| formula | symmetry | case | method | remark | result | experiment |
|---|---|---|---|---|---|---|
| o-B<sub>3</sub>Ni<sub>4</sub> | - | under biaxial strain of -1% in the (001) plane | r²SCAN | - | longest distance from Ni to its first shell of neighbours 2.620 Å; strain normal to the (001) plane 0.973 % | - |
| Sc2InN3 | P-3m1 | - | PET-OMat-S (machine-learned potential) | - | volume 12.0 Å³/atom | - |
| monoclinic scandium gallium nitride Sc<sub>5</sub>GaN<sub>6</sub> | C2/m | - | PBEsol | - | mean distance from the Ga site to its 6 nearest neighbours 2.200 Å | - |
| trigonal copper gallium oxide | P3m1 | under 6 GPa pressure | PBE+D3 | - | volume 11.6 Å³/atom | CuGaO2 (R-3m) at ambient pressure: volume = 11.32 Å³/atom (diffraction) |
| WC-type niobium mononitride | P-6m2 | - | LDA | doubtful: it includes the strain energy of another functional's geometry | energy relative to the P63/mmc structure -11.58 meV/atom | - |
| L12 TiPt3 | Pm-3m | on the lattice of TiAl3 | TPSS | doubtful | density of states within about 0.2 eV of the Fermi level 0.383 states/eV per atom | - |
| tetragonal platinum nickel silicide PtNiSi<sub>2</sub> | P4mm | - | WC | - | theoretical band gap 0.00 eV | - |
| WTe2 | Pmn21 | -2% uniaxial strain along [010] | r2SCAN+D3(BJ) | - | longest distance from W to its first shell of neighbours 2.815 Å; mean transverse strain 0.531 % | - |
| ScInO3 | P63/mmc | at 6 GPa | LDA | - | theoretical band gap 2.20 eV | - |
| rock-salt GaAs | Fm-3m | - | PBEsol+SOC | - | density of states within about 0.2 eV of the Fermi level 0.537 states/eV per atom; mean Fermi velocity 9.317 10⁵ m/s | - |
| Na2LiF3 | P-3m1 | -1% biaxial strain in the (0001) plane | GW (G₀W₀@PBE) | - | theoretical smallest direct gap 10.93 eV | - |
| Hf4Se4TeS3 | - | sheet | PET-MAD-S 1.6 (machine-learned potential) | - | energy of formation -1.56 eV/atom | - |
| monoclinic lithium vanadium fluoride Li<sub>2</sub>VF<sub>5</sub> | C2/c | - | PBE+U | - | theoretical gap between filled and empty bands at the mesh's k-points, which can be wider than the band gap (0 if under 0.1 eV) 2.46 eV | - |
| 4H-tin(IV) sulfide | - | - | GW (G₀W₀@PBE) | - | theoretical band gap 1.92 eV | band gap = 2.22 eV (4-layer polytype, optical absorption) |
| tetragonal BaTiO3 | P4mm | - | PET-OMat-S (machine-learned potential) | - | energy relative to the R3m structure 3.64 meV/atom | - |
| In3Ga2AlP6 | Cm | - | PBE0@PBE | - | theoretical smallest direct gap 2.323 eV | - |
| tetragonal HfN<sub>2</sub>OTi<sub>2</sub> | I4mm | under biaxial strain of -4.5% in the (001) plane | PET-OMat-S (machine-learned potential) | - | volume 9.9 Å³/atom | - |
| half-Heusler BiNiSc | - | - | PBEsol+U | - | volume 19.1 Å³/atom | - |
| orthorhombic lead iron niobium oxide Pb<sub>2</sub>FeNbO<sub>6</sub> | Pmm2 | (010)-layered antiferromagnetic order | LAK | - | theoretical band gap 1.45 eV | PbFe0.5Nb0.5O3 (perovskite, Cm): band gap = 2.67 eV (ceramic) |
| spinel CdCr2O4 | Fd-3m | spins alternating (001) planes | SCAN | doubtful: it includes the strain energy of another functional's geometry | energy relative to the ferromagnetic start 1.18 meV per Cr atom | - |
| tetragonal gallium aluminum nitride GaAlN<sub>2</sub> | P4/mmm | +1.6% biaxial strain parallel to (001), zero out-of-plane strain | PBEsol | - | mean distance to the nearest neighbour 2.071 Å; shortest distance from N to its first shell of neighbours 2.071 Å; longest distance from N to its first shell of neighbours 2.103 Å | - |
| monoclinic zirconium nickel silicide Zr<sub>7</sub>NiSi<sub>8</sub> | Pm | - | PBEsol | - | energy of formation -0.84 eV/atom | - |
| orthorhombic tantalum tungsten molybdenum silicide Ta<sub>2</sub>WMoSi<sub>8</sub> | Cmm2 | under biaxial strain of -3% in the (100) plane | r²SCAN | - | density of states within about 0.4 eV of the Fermi level 0.213 states/eV per atom | - |
| trigonal scandium copper sulfide ScCuS<sub>2</sub> | P3m1 | -2.4% strain along the [0001] axis, no transverse cell relaxation | MACE-MPA-0 (machine-learned potential) | - | energy relative to the unstrained cell 5.088 meV/atom; uniaxial stress, positive in tension -3.781 GPa | - |